Computed values

Formula & Symmetry & System & Functional & Remark & Result & measured \\
\hline
4H-ZnS & P63mc & +2.4% biaxial strain in the (0001) plane & SevenNet-0 (machine-learned potential) & - & energy relative to the unstrained structure 9.742 meV per atom; average in-plane normal stress (+ tensile, − compressive) 3.112 GPa & - \\
tetragonal BaTiO3 & P4mm & -1.5% biaxial strain in the (001) plane & PET-OMAD-S (machine-learned potential) & - & mean atomic volume 12.7 Å^3/atom & unstrained BaTiO3 (P4mm): volume = 12.85 Å³/atom (diffraction) \\
Na2CaSnO4 & C2/m & -1.6% biaxial strain in the (010) plane & PET-OMAD-S (machine-learned potential) & - & energy relative to the unstrained structure 3.518 meV per atom; average in-plane normal stress (+ tensile, − compressive) -2.846 GPa & - \\
tin scandium tantalum oxide Sn$_{2}$ScTaO$_{6}$ & Fm$\bar{3}$m & under an applied pressure of 20 GPa & PET-MAD-S 1.6 (machine-learned potential) & - & mean atomic volume 12.0 Å^3/atom & - \\
ordered InSb$_{0.5}$As$_{0.5}$ & P$\bar{4}$m2 & P$\bar{4}$m2 atomic arrangement with 67% mixed pairs & PBE & - & relative energy vs. the P$\bar{4}$m2 ordering with 33% heteroatomic pairs 3.425 meV per atom & - \\
güggenite (MgCu$_{2}$O$_{3}$) & - & -3% (001) biaxial strain & PBEsol & - & mean atomic volume 9.7 Å^3/atom & unstrained MgCu2O3 (Pmmn): volume = 9.94 Å³/atom (diffraction) \\
Mg$_{2}$Zn$_{2}$S$_{3}$Se & Amm2 & +1% (100) biaxial strain & PW91 & - & directional harmonic mean hole mass ⟨1/m$_{h}$*⟩⁻¹ 0.507 m₀ & - \\
Na-Mg-Nb compound NaMg$_{14}$Nb & P$\bar{6}$m2 & - & PET-OMAD-S (machine-learned potential) & - & mean atomic volume 22.0 Å^3/atom & - \\
ordered Si$_{0.5}$Ge$_{0.5}$ & Imm2 & +1% (001) biaxial strain & PBE & without LO-TO splitting & highest Γ-point phonon frequency 456 cm⁻¹ & Si0.5Ge0.5 (diamond-type random alloy, Fd-3m): highest zone-centre phonon = 490 cm⁻¹ (film, 300 K, Raman scattering) \\
manganese ruthenium oxide MnRuO$_{3}$ & R3c & - & PBE & - & mean atomic volume 10.3 Å^3/atom & - \\
Ti-Ir-Cu compound Ti$_{2}$IrCu & P2$_{1}$/m & at the lattice parameters of Ti$_{2}$CoCu & LDA & - & DOS within ~0.2 eV of E$_{F}$ 0.791 states/eV per atom & - \\
Mn-Co compound MnCo & P$\bar{6}$m2 & at the lattice parameters of TiCo & PBEsol & - & net magnetization 2.19 Bohr magnetons per atom & - \\
copper tin zinc oxide CuSn$_{2}$ZnO$_{4}$ & P4/nmm & - & rVV10 & - & highest spin moment of any atom 0.106 μ_B & - \\
Lu-Pr-Sn compound LuPrSn$_{6}$ & P4/mmm & -0.8% (001) biaxial strain & PBE & - & theoretical E$_{g}$ 0.00 eV & - \\
Mg-Li-Au compound Mg$_{3}$Li$_{2}$Au & P$\bar{3}$m1 & -0.75% (10$\bar{1}$0) biaxial strain & RPBE & - & mean atomic volume 18.8 Å^3/atom & - \\
Ca$_{4}$CI$_{4}$ & I4/mmm & under an applied pressure of 3 GPa & r2SCAN & - & a-axis lattice constant 5.291 Å; unit-cell parameter c 17.87 Å; ρ 4.514 g/cc; nearest-neighbor distance averaged over all atoms 2.882 Å; minimum first-shell distance around I 3.228 Å; distance from iodine to the furthest atom in its first coordination sphere 3.265 Å & - \\
Pb2OTe & P-4m2 & - & rVV10 & - & ρ 8.408 g/cc; nearest-neighbor distance averaged over all atoms 2.953 Å; a-axis lattice constant 5.101 Å; unit-cell parameter c 4.236 Å; Te-site bond length averaged over the 4 nearest neighbours 2.953 Å & - \\
hafnium cobalt vanadium silicide HfCoVSi$_{2}$ & I$\bar{4}$m2 & at the lattice parameters of HfCoNiSi$_{2}$ & PBE & - & DOS(E$_{F}$) 0.889 states/eV per atom; spin polarisation near the Fermi level 9.06 %; highest spin moment of any atom 0.934 μ_B & - \\
LiSbS$_{2}$ & R$\bar{3}$m & +2% [11$\bar{2}$0] uniaxial strain & PBEsol+D3 & - & mean atomic volume 19.8 Å^3/atom & - \\
Pt$_{3}$NiGeSi$_{3}$ & Pm & - & PBE & doubtful: it includes the strain energy of another functional's geometry & E$_{form}$ -0.57 eV per atom & - \\
NaLaTi2O6 & Fm-3m & at 3 GPa & r2SCAN & - & mean atomic volume 11.5 Å^3/atom & - \\
ordered AlAs$_{0.5}$Sb$_{0.5}$ & R3m & -1% [11$\bar{2}$0] uniaxial strain & PET-MAD-S 1.6 (machine-learned potential) & - & mean atomic volume 26.0 Å^3/atom & - \\
WTi$_{3}$Si$_{2}$Ge$_{2}$ & Pm & - & SevenNet-0 (machine-learned potential) & doubtful: it relaxed to a cell whose proportions differ from the given one's by over 8% & E$_{form}$ -0.51 eV per atom & - \\
barium tantalum oxide BaTaO$_{3}$ & P6$_{3}$/mmc & - & PBEsol & - & ρ 8.449 g/cc; nearest-neighbor distance averaged over all atoms 2.225 Å; a-axis lattice constant 5.941 Å; unit-cell parameter c 9.421 Å; Ta-site bond length averaged over the 6 nearest neighbours 2.053 Å & - \\
Al2SeS & P-6m2 & - & LDA & - & theoretical E$_{g}$ 1.09 eV & - \\
epsilon-titanium dihydride & I4/mmm & - & r2SCAN & - & frequency of the lowest Γ-point optical mode (negative values denote imaginary frequencies) 1081 cm⁻¹ & - \\
La-Pt-Au-Al compound La$_{2}$PtAuAl$_{6}$ & Cm & - & PBE & - & theoretical E$_{g}$ 0.00 eV & - \\
strontium magnesium zinc nitride SrMgZnN$_{2}$ & P2/c & - & PBE & - & theoretical E$_{g}$ 1.05 eV & - \\
SiCN2H5BrCl2 & Pmm2 & at 0.5 GPa & rev-vdW-DF2 & - & CBM effective mass 0.31 m₀ & - \\
lead zirconium selenide Pb$_{3}$Zr$_{2}$Se$_{7}$ & I4/mmm & at the lattice parameters of Pb$_{3}$Zr$_{2}$Te$_{7}$ & PBEsol & - & nearest-neighbor distance averaged over all atoms 2.844 Å; first-shell ⟨d⟩ at the Se site 2.736 Å & - \\
Zr2PtNiSn2 & R3m & +3% uniaxial strain along [1-100] & GW (G₀W₀@PBE) & - & theoretical minimum direct energy gap 1.199 eV & - \\
LaNiAl2 & Cmmm & - & PBEsol & - & distance from nickel to the furthest atom in its first coordination sphere 2.512 Å & - \\